DFT results

half-Heusler TiCoSb [F-43m], +1.5% biaxial strain in the (001) plane; WC (remark: doubtful); electron band mass 2.22 m_0
ordered CuIn0.5Al0.5Se2 [#82]; PBEsol; formation energy per atom -0.5 eV/atom
ordered Hg0.5Zn0.5S [#122], under an applied pressure of 4.5 GPa; HSE06; theoretical Eg 1.8 eV
GdFe2 [#216]; HSE06 (remark: doubtful); frequency of the lowest Γ-point optical mode (negative values denote imaginary frequencies) -27.79 1/cm
Hf3ZrN [#221]; r2SCAN; unit-cell parameter a 4.500 Å; calculated density 11.67 g/cm³; average nearest-neighbour interatomic distance 2.436 Å
Y3CuNi2 [#123]; MACE-MPA-0 (machine-learned potential); formation energy per atom -0.3 eV/atom
Sn3CdO4 [#38]; MACE-MPA-0 (machine-learned potential) (remark: doubtful: it includes the strain energy of another functional's geometry); formation energy per atom -1.3 eV/atom
Mg3BN3 [P4/mmm], -1% uniaxial strain along [001]; r2SCANh; volume per atom 10 Å3/atom; vs observed: unstrained Mg3BN3 (P63/mmc): volume 12.46 Å³/atom (diffraction)